First-principles data

Formula; Symmetry; Method; Remark; Result; experiment
T′-phase Nd2CuO4; -; PBE0; -; "lattice constant a 3.950 Å; lattice constant c 12.230 Å"; a = 3.939 Å (Nd2CuO4 type)
LaCuOS; P4/nmm, tetragonal; optB86b-vdW; -; "lattice constant a 3.971 Å; lattice constant c 8.432 Å"; a = 3.993, c = 8.553 Å (ZrCuSiAs type)
rock-salt ZrN; Fm-3m, cubic; PBE; -; lattice constant a 4.595 Å; a = 4.577 Å (fcc)
rhombohedral B4C; R-3m, rhombohedral; PBE0; -; "lattice constant a 5.616 Å; lattice constant c 12.043 Å"; a = 5.6, c = 12.12 Å (rhombohedral boron carbide, hexagonal axes, X-ray diffraction)
ZrIrSn; P-62c, hexagonal; r²SCAN; -; "lattice constant a 7.345 Å; lattice constant c 7.401 Å"; a = 7.321, c = 7.322 Å (single crystal, single-crystal X-ray diffraction)
eitelite Na2Mg(CO3)2; -; r²SCAN; -; "lattice constant a 4.929 Å; lattice constant c 16.250 Å"; a = 4.96, c = 16.53 Å
beta-Na2S2; -; vdW-DF-cx; -; "lattice constant a 4.491 Å; lattice constant c 10.177 Å"; a = 4.494, c = 10.228 Å (β, Li2O2 type, X-ray diffraction)
TlTiO(PO4); Pna2_1, orthorhombic; HSE06; -; "lattice constant a 12.985 Å; lattice constant b 6.514 Å; lattice constant c 10.565 Å"; a = 12.906, b = 6.468, c = 10.519 Å (293 K, diffraction, on the paper's own axes)
PbB4O7; Pmn2_1, orthorhombic; BLYP; -; "lattice constant a 11.076 Å; lattice constant b 4.542 Å; lattice constant c 4.333 Å"; a = 10.86, b = 4.463, c = 4.251 Å (293 K, diffraction, on the paper's own axes)
calcite-type FeCO3; -; LDA; -; "lattice constant a 4.621 Å; lattice constant c 14.424 Å"; a = 4.69, c = 15.42 Å (siderite, powder, natural mineral in iron ore, XRD Rietveld refinement)
CuAl2-type FeGe2; -; r2SCAN0; -; "lattice constant a 6.010 Å; lattice constant c 4.946 Å"; a = 5.9, c = 4.94 Å (tetragonal)
YVO4; I4_1/amd, tetragonal; revPBE+D3; -; "lattice constant a 7.137 Å; lattice constant c 6.304 Å"; a = 7.118, c = 6.289 Å (zircon type, single crystal)
Mn3Si; Fm-3m, cubic; B3LYP; -; lattice constant a 6.176 Å; a = 5.72 Å (cubic AlFe3-type, powder, 300 K, X-ray diffraction)
Mn3Al2Si3O12; Ia-3d, cubic; PBE+U; -; lattice constant a 11.763 Å; a = 11.62 Å (spessartine)
Pd3Si; Pnma, orthorhombic; HSE06; -; "lattice constant a 5.846 Å; lattice constant b 7.559 Å; lattice constant c 5.235 Å"; a = 5.735, b = 7.555, c = 5.26 Å (diffraction, on the paper's own axes)
Pt2Al3; P-3m1, trigonal; HSE06; -; "lattice constant a 4.215 Å; lattice constant c 5.175 Å"; a = 4.207, c = 5.173 Å (Ni2Al3 type, powder XRD with LaB6 standard)
α-CdSO4; -; PBE; -; "lattice constant a 6.570 Å; lattice constant b 4.871 Å; lattice constant c 4.899 Å"; a = 6.558, b = 4.698, c = 4.719 Å (diffraction, on the paper's own axes)
CaZn2P2; P-3m1, trigonal; BEEF-vdW; -; "lattice constant a 4.063 Å; lattice constant c 6.864 Å"; a = 4.038, c = 6.836 Å (CaAl2Si2 type, X-ray diffraction)
layered perovskite Sr2RuO4; I4/mmm, tetragonal; rev-vdW-DF2; -; "lattice constant a 3.854 Å; lattice constant c 12.781 Å"; a = 3.87, c = 12.743 Å (body-centred tetragonal K2NiF4 type, powder, 300 K, x-ray diffraction)
V6O13; C2/m, monoclinic; r2SCAN+D3; -; "lattice constant a 11.840 Å; lattice constant b 3.649 Å; lattice constant c 10.098 Å; cell angle β 100.75 degrees"; a = 11.922, b = 3.68, c = 10.138 Å (on the paper's own axes)
Rh2Si; Pnma; revPBE+D3; -; "lattice constant a 5.322 Å; lattice constant b 3.904 Å; lattice constant c 7.362 Å"; a = 5.41, b = 3.93, c = 7.38 Å (X-ray diffraction, on the paper's own axes)
In2BP3O12; P6_3/m, hexagonal; MS2; -; "lattice constant a 8.185 Å; lattice constant c 7.787 Å"; a = 8.17, c = 7.737 Å (293 K, diffraction)
RuIn3; P4_2/mnm, tetragonal; SCAN; -; "lattice constant a 6.985 Å; lattice constant c 7.272 Å"; a = 6.995, c = 7.236 Å (powder X-ray diffraction)
α-GeSe; -; revPBE+D3; D3 may have made this false; "lattice constant a 10.958 Å; lattice constant b 3.877 Å; lattice constant c 4.444 Å"; a = 10.833, b = 3.836, c = 4.395 Å (orthorhombic alpha-GeSe, single crystal, 250.7 K, Pnma setting, single-crystal XRD, on the paper's own axes)
spinel HgCr2S4; -; optB88-vdW; -; lattice constant a 10.328 Å; a = 10.273 Å (spinel, 298 K)
thorianite (ThO2); -; vdW-DF3-opt2; -; lattice constant a 5.594 Å; a = 5.59 Å (cubic)
BaHo2ZnO5; Pnma, orthorhombic; HSE06; -; "lattice constant a 12.265 Å; lattice constant b 5.675 Å; lattice constant c 7.042 Å"; a = 12.348, b = 5.715, c = 7.074 Å (diffraction, on the paper's own axes)
orthorhombic SiP; -; HSE06; -; "lattice constant a 3.517 Å; lattice constant b 20.468 Å; lattice constant c 15.502 Å"; a = 3.526, b = 20.563, c = 13.666 Å (single crystal, 293 K, single-crystal X-ray diffraction, on the paper's own axes)
L12 PdAu3; Pm-3m; PBEsol; -; lattice constant a 4.028 Å; -
rock-salt NaBr; Fm-3m; PBE+D3; -; lattice constant a 5.897 Å; a = 5.96 Å (rock-salt (B1), 298 K)
Li2Pd3B; P4332; PBE+D3; -; lattice constant a 6.717 Å; a = 6.7 Å (polycrystal, electron diffraction)
C15 LaRh2; Fd-3m; LAK; -; lattice constant a 7.809 Å; a = 7.64 Å (C15 Cu2Mg type)